Simulation summary

Crystal	Symmetry	System	Method	Result	experiment
Ca$_3$Ir$_2$Ge$_2$	No. 57	193Ir Mössbauer parameters	r2SCAN	Ir isomer shift δ (vs. Ir metal) 0.66 mm/s	-
Rh2Ga2Ge	P-3m1	-	r2SCAN	n(Ge 4s) per atom summed over filled states 1.3; centroid of the occupied Ge 4s PDOS (E$_F$ = 0) -9.53 eV; n(Ge 4p) per atom summed over filled states 2.5; centroid of the occupied Ge 4p PDOS (E$_F$ = 0) -4.33 eV	-
BiCu3Ni4O12	Im-3	-	r2SCAN+U	V/N 9.5 A^3/atom	-
C18H36N8O8S2	P-1	-	r2SCAN+rVV10	B/G ratio 2.25; longitudinal speed of sound 4.93 km s⁻¹; transverse elastic wave velocity v$_t$ 2.60 km s⁻¹; average sound velocity 2.91 km s⁻¹; T$_D$ 425 K; amorphous limit of the lattice thermal conductivity 1.4 W/m-K	-
Y2Rh5Zn2Sn	P4/mbm	119Sn Mössbauer spectrum	r2SCAN	chemical isomer shift of tin relative to SnO$_2$ or CaSnO$_3$ 1.42 mm/s; Mössbauer quadrupole splitting of tin -0.12 mm/s; tin electric field gradient (V$_{zz}$) 1.42 ×10²¹ V/m²; Sn quadrupolar asymmetry parameter η$_Q$ 0.00	-
C$_2$H$_9$Ag$_2$N$_2$S$_3$Sb	No. 7	-	r2SCAN+rVV10 shifted to the HSE06 gap	static refractive index n(0) 2.25; ε$_∞$ 5.07; refractive index at a wavelength of 589 nm 2.39; optical anisotropy Δn in the long-wavelength limit 0.091; Δn at 589 nm 0.122; constringence 11	-
Cs$_2$SrThSe$_4$	No. 10	-	r2SCAN with spin–orbit coupling	spin splitting of the valence band 0.00 meV; VB spin-splitting coefficient α 0.00 eV Å; spin splitting of the conduction band 0.00 meV; linear spin-splitting coefficient of the conduction band 0.00 eV Å	-
orthorhombic Ba₄AuN	Cmcm, orthorhombic	-	r2SCAN	partial DOS of Ba 5d states at E$_F$ per eV and Ba atom 0.59; partial DOS of Au 5d states at E$_F$ per eV and Au atom 0.025; partial DOS of N 2p states at E$_F$ per eV and N atom 0.11	-
Y$_2$Hf$_3$Zn$_2$	No. 160	-	r2SCAN	shortest Hf–Zn distance 2.72 Å; distance between nearest hafnium atoms 2.86 Å; shortest Y–Zn distance 2.96 Å	-
NdCo2Si2	I4/mmm	-	r2SCAN	partial DOS of Nd 5d states at E$_F$ per eV and Nd atom 0.51; partial DOS of Co 3d states at E$_F$ per eV and Co atom 0.63; partial DOS of Si 3p states at E$_F$ per eV and Si atom 0.18	-
La$_2$(C$_3$H$_2$O$_6$)$_3$·6H$_2$O	No. 155	-	r2SCAN+rVV10	V/N 10.8 A^3/atom	-
Li3Ni3FeO8	P-1	-	r2SCAN+U	conduction-band density-of-states effective mass 2.8 m_0; effective density of states for electrons at T = 300 K 1.2e+20 per cm³; splitting between the lowest CB and the next like-spin CB 0.55 eV; energy offset to the CBM of the other spin channel 0.21 eV; m$_h$* 1.7 m_0; valence-band density-of-states effective mass 1.2 m_0	-
CsRb2TaPo4	I-42m	-	r2SCAN+rVV10	magnitude of the Rb quadrupole coupling constant 15.9 MHz; highest pure quadrupole resonance frequency of rubidium 8.01 MHz; tantalum electric field gradient (V$_{zz}$) -0.53 ×10²¹ V/m²; Ta quadrupolar asymmetry parameter η$_Q$ 0.00; magnitude of the Ta quadrupole coupling constant 40.9 MHz; highest pure quadrupole resonance frequency of tantalum 8.77 MHz	-
LaRh2Pd3	Cmmm	-	r2SCAN	ε″ (interband, 0.5 eV) 78; ε″ (interband, 0.75 eV) 45; ε″ (interband, 1 eV) 35; ε″ (interband, 1.25 eV) 35; ε″ (interband, 1.5 eV) 30; ε″ (interband, 2 eV) 24	-
C13H11NO3S	P-1	-	r2SCAN+rVV10	n(N 2p) per atom summed over filled states 1.9; band center ε_2p − E$_{VBM}$ of occupied N states -8.23 eV; n(S 3p) per atom summed over filled states 3.8; band center ε_3p − E$_{VBM}$ of occupied S states -2.84 eV	-
CsUTiSe$_5$	No. 51	-	HSE06	calculated energy gap 0.00 eV	-
ZnMn$_3$O$_{10}$	No. 1	-	r2SCAN+U+rVV10	distance between nearest oxygen atoms 1.20 Å; shortest Mn–O distance 1.88 Å; shortest Zn–O distance 1.88 Å	-
Mn$_3$TiS$_6$	No. 146	-	r2SCAN	relative change in magnetic moment per unit volumetric strain, (dM/M)/(dV/V) 0.29; K 84.4 GPa	-
CaSc$_2$Zn$_6$	No. 191	-	r2SCAN	partial DOS of Ca 3d states at E$_F$ per eV and Ca atom 0.54; partial DOS of Sc 3d states at E$_F$ per eV and Sc atom 1.14; partial DOS of Zn 3d states at E$_F$ per eV and Zn atom 0.010	-
LaAg$_6$F$_{12}$	No. 148	-	r2SCAN	silver electric field gradient (V$_{zz}$) 8.86 ×10²¹ V/m²; Ag quadrupolar asymmetry parameter η$_Q$ 0.11; lanthanum electric field gradient (V$_{zz}$) 5.17 ×10²¹ V/m²; La quadrupolar asymmetry parameter η$_Q$ 0.00; magnitude of the La quadrupole coupling constant 25.7 MHz; highest pure quadrupole resonance frequency of lanthanum 5.52 MHz	-
Li2AgNiF6	P1	-	r2SCAN+U	E$_{hull}$ 40 meV per atom; density ρ 4.37 g/cm^3	-
orthorhombic lanthanum indate	No. 62	-	r2SCAN	lanthanum electric field gradient (V$_{zz}$) -13.8 ×10²¹ V/m²; La quadrupolar asymmetry parameter η$_Q$ 0.28; magnitude of the La quadrupole coupling constant 68.6 MHz; highest pure quadrupole resonance frequency of lanthanum 14.6 MHz; indium electric field gradient (V$_{zz}$) 2.06 ×10²¹ V/m²; In quadrupolar asymmetry parameter η$_Q$ 0.82	-
Y2Pd6Ge	P-3m1	-	r2SCAN	n(Y 4d) per atom summed over filled states 1.8; centroid of the occupied Y 4d PDOS (E$_F$ = 0) -2.93 eV; n(Pd 4d) per atom summed over filled states 9.3; centroid of the occupied Pd 4d PDOS (E$_F$ = 0) -3.26 eV; n(Ge 4s) per atom summed over filled states 1.4; centroid of the occupied Ge 4s PDOS (E$_F$ = 0) -9.71 eV	-
Y2MgRhO6	P21/c	-	r2SCAN	average atomic basin volume of yttrium from Bader analysis 12.1 Å³; average atomic basin volume of magnesium from Bader analysis 4.4 Å³; average atomic basin volume of rhodium from Bader analysis 10.6 Å³; average atomic basin volume of oxygen from Bader analysis 12.4 Å³	-
Ag$_6$GaAl$_5$	No. 12	-	r2SCAN	DOS(E$_F$) 0.29 per eV per atom	-
CrSn2	Fddd	-	r2SCAN	CIELAB lightness 83; color coordinate a* 0.00; colour coordinate b* 0.00; C* 0.00	-
La2ZnTiO6	R-3	-	HSE06	calculated smallest direct gap 4.85 eV; calculated fundamental gap including spin–orbit effects 4.85 eV	La2ZnTiO6 (P21/c): band gap = 3.9 eV (powder, diffuse reflectance)
SrRh6SiAs3	P-6m2	-	r2SCAN	ε″ (interband, 3 eV) 15; ε″ (interband, 5 eV) 7.6	-
Rh$_3$PdGe$_4$	No. 6	-	r2SCAN	average Bader charge of Rh -0.43 e; average Bader charge of Pd -0.36 e; average Bader charge of Ge 0.41 e	-
K$_2$EuSiSe$_5$	No. 14	-	r2SCAN+rVV10	C$_{46}$ -1.5 GPa	-
Au$_5$AlSn	No. 15	-	r2SCAN	plasma frequency 5.54 eV; Fermi-surface rms average of v$_F$ 8.51 ×10⁵ m/s; ρ$_0$ × λ 14.5 ×10⁻¹⁶ Ω m²; smallest principal plasma frequency 5.04 eV; maximum plasma frequency 5.94 eV; ρ × λ (best axis) 12.8 ×10⁻¹⁶ Ω m²	-
BaLaMnTe$_4$	No. 11	-	r2SCAN+rVV10 shifted to the HSE06 gap	threshold energy for direct absorption of 10 per micrometer 0.78 eV; ideal PCE at 0.5 μm absorber thickness (direct transitions only) 25.0 %	-